Simulation summary

Q: What does r2SCAN+D3(BJ) give for trigonal Ta$_2$WS$_4$Se$_2$ (space group P3m1)?
A: The formation energy per atom is -1.04 eV atom⁻¹.

Q: What does r2SCAN+D3(BJ) give for monoclinic VTiHfSe$_6$ (space group Cm)?
A: The magnetic moment is 0.14 μB/atom.

Q: What does rev-vdW-DF2 give for trigonal Pt$_4$SnS$_4$Se$_6$ (space group P3m1)?
A: The density of states within about 0.4 eV of the Fermi energy is 0.222 states/eV per atom.

Q: What does DFT (PBEsol) give for Ag2MgSiTe4 (space group I-42m)?
A: The hole effective mass m$_h$* harmonically averaged over directions is 0.195 m0.

Task: estimate the MS1 result for C12H8N2Te4 (space group P-1) (at 1 GPa).
Answer: density of states within about 0.4 eV of the Fermi energy 0.079 states/eV per atom

Task: estimate the PBEsol+DMFT result for CoTiRhSe4 (space group Cm).
Answer: calculated electronic band gap 0.28 eV

Task: estimate the BEEF-vdW result for GaAl3P2As2 (space group C2).
Answer: energy relative to the ordered Amm2 structure -0.047 meV/atom

Q: What does DFT (PBEsol) give for beta-CdUO$_4$ (ε = +2.4% along [001], all other strain components zero)?
A: The wavenumber of the lowest-lying optical phonon at the Brillouin zone centre (negative if imaginary) is 100.5 cm^-1, the average high-frequency dielectric constant is 5.445 and the static refractive index n(0) averaged over directions is 2.333.

Q: What does mBJ give for AgAlTe2 (space group I-42d) (-3% biaxial strain in the (100) plane)?
A: The m$_e$* is 0.18 m0.

Task: estimate the optB88-vdW result for CdPbAs2 (space group I-42d).
Answer: bulk modulus B$_0$ 41 GPa

Q: What does r2SCAN meta-GGA give for SrMnSn (space group P4/nmm) (at 1.5 GPa)?
A: The unit-cell parameter a is 4.633 angstrom, the c is 7.600 angstrom, the calculated density is 5.320 g/cm3, the mean distance to the closest neighbouring atom is 3.011 angstrom, the shortest center-to-vertex distance in the Sn coordination polyhedron is 2.822 angstrom and the maximum distance from Sn to its first-shell neighbors is 2.822 angstrom.
Experiment gives SrMnSn (P4/nmm) at ambient pressure a = 4.659, c = 7.743 Å (diffraction).

Task: estimate the HSE06 hybrid DFT result for rhombohedral Sc$_4$Sr$_3$O$_9$ (space group R3).
Answer: calculated minimum direct energy gap 5.443 eV

Q: What does DFT (PBEsol) give for trigonal In$_2$PdNi$_2$ (space group P3m1) (keeping the Ni$_2$CuIn$_2$ lattice)?
A: The elastic stiffness coefficient c$_{33}$ is 318.1 GPa, the elastic stiffness coefficient c$_{44}$ is 37.37 GPa, the Hill-averaged Poisson ratio is 0.365, the polycrystalline longitudinal sound velocity is 4.707 km s⁻¹, the transverse elastic wave velocity in the polycrystal is 2.170 km s⁻¹ and the θ$_D$ from elastic constants is 291.3 K.

Task: estimate the HSE06 hybrid DFT result for trigonal Hg$_2$PbTe$_3$ (space group P$\bar{3}$m1) (P = 1 GPa).
Answer: density of states within about 0.2 eV of the Fermi energy 0.213 states/eV per atom

Q: What does GW (G0W0 from HSE06) give for CH4N2S (space group Pmc21)?
A: The calculated electronic band gap is 6.33 eV.

Task: estimate the HSE06 hybrid DFT result for orthorhombic PtHf$_3$ (space group Cmcm).
Answer: formation energy per atom -0.61 eV atom⁻¹

Q: What does DFT (PBEsol) give for tetragonal FeN (space group I4/mmm)?
A: The calculated density is 7.083 g/cm3, the unit-cell parameter a is 2.855 angstrom, the c is 4.018 angstrom and the ⟨d⟩ from the Fe site to its 6 NNs is 2.015 angstrom.

Q: What does vdW-DF-cx give for tetragonal GaLiTe$_2$ (space group I4/mcm)?
A: The atomic volume is 26.1 Å³ per atom.

Task: estimate the PBEsol+SOC result for Co3Si (space group Fm-3m) (on the lattice of Ru3Si).
Answer: magnetic moment 1.11 μB/atom

Q: What does evGW0@r2SCAN give for rhombohedral Ga$_4$Ca$_2$SrO$_9$ (space group R32) (keeping the SrCa$_2$In$_4$O$_9$ lattice)?
A: The calculated minimum direct energy gap is 2.736 eV.

Q: What does r2SCAN+D3(BJ) give for tetragonal CS$_2$ (space group P4$_2$/mnm) (remark: doubtful: two programs disagree under rVV10)?
A: The Hill-averaged Poisson ratio is 0.330.

Q: What does PET-OMat-S (machine-learned potential) give for Ta2In (space group I4/mmm)?
A: The elastic stiffness coefficient c$_{44}$ is 100.1 GPa and the Hill-averaged Poisson ratio is 0.291.

Q: What does HSE06 hybrid DFT give for NbAu3 (space group Pmmn)?
A: The bulk modulus B$_0$ is 186 GPa.

Q: What does r2SCAN meta-GGA give for Mn2MoMgB4 (space group Pmmm)?
A: The calculated density is 5.929 g/cm3, the mean distance to the closest neighbouring atom is 1.998 angstrom, the unit-cell parameter a is 2.954 angstrom, the lattice constant b is 2.965 angstrom, the c is 8.742 angstrom and the ⟨d⟩ from the Mo site to its 12 NNs is 2.342 angstrom.

Task: estimate the WC result for cubic InI (space group Fm$\bar{3}$m).
Answer: atomic volume 39.1 Å³ per atom
As measured, InI (Cmcm) has a volume of 37.35 Å³/atom (diffraction).

Q: What does DFT-LDA give for Y2ScAlO6 (space group R-3) (-1.6% uniaxial strain along [0001])?
A: The atomic volume is 10.7 Å³ per atom.

Q: What does r2SCAN meta-GGA give for tetragonal Zn$_3$BeTe$_4$ (space group I$\bar{4}$2m)?
A: The elastic stiffness coefficient c$_{33}$ is 78.27 GPa, the elastic stiffness coefficient c$_{44}$ is 38.16 GPa, the Hill-averaged Poisson ratio is 0.264, the polycrystalline longitudinal sound velocity is 4.059 km s⁻¹, the transverse elastic wave velocity in the polycrystal is 2.298 km s⁻¹ and the θ$_D$ from elastic constants is 254.3 K.

Task: estimate the SevenNet-0 (machine-learned potential) result for orthorhombic Ga$_2$RuHf (space group Cmcm) (remark: doubtful: it relaxed to a cell whose proportions differ from the given one's by over 8%; without LO-TO splitting).
Answer: highest Γ-point phonon frequency 230 cm^-1

Task: estimate the DFT (PBEsol) result for rhombohedral HfBi$_2$PbO$_6$ (space group R3).
Answer: calculated electronic band gap 2.15 eV

Task: estimate the r2SCAN meta-GGA result for tetragonal AlAuS$_2$ (space group P4$_2$/m).
Answer: hole effective mass m$_h$* harmonically averaged over directions 0.904 m0, G$_{Hill}$ 7.77 GPa, modulus of elasticity (Hill average) 19.18 GPa, elastic stiffness coefficient c$_{11}$ 16.16 GPa and elastic stiffness coefficient c$_{12}$ 0.60 GPa

Task: estimate the r2SCAN meta-GGA result for Cu5InF8 (space group R-3m).
Answer: density of states within about 0.4 eV of the Fermi energy 0.911 states/eV per atom

Task: estimate the PBEsol+D3(BJ) result for Mg4SSe2Te (space group I-42m) (remark: doubtful: it includes the strain energy of another functional's geometry).
Answer: formation energy per atom -1.13 eV atom⁻¹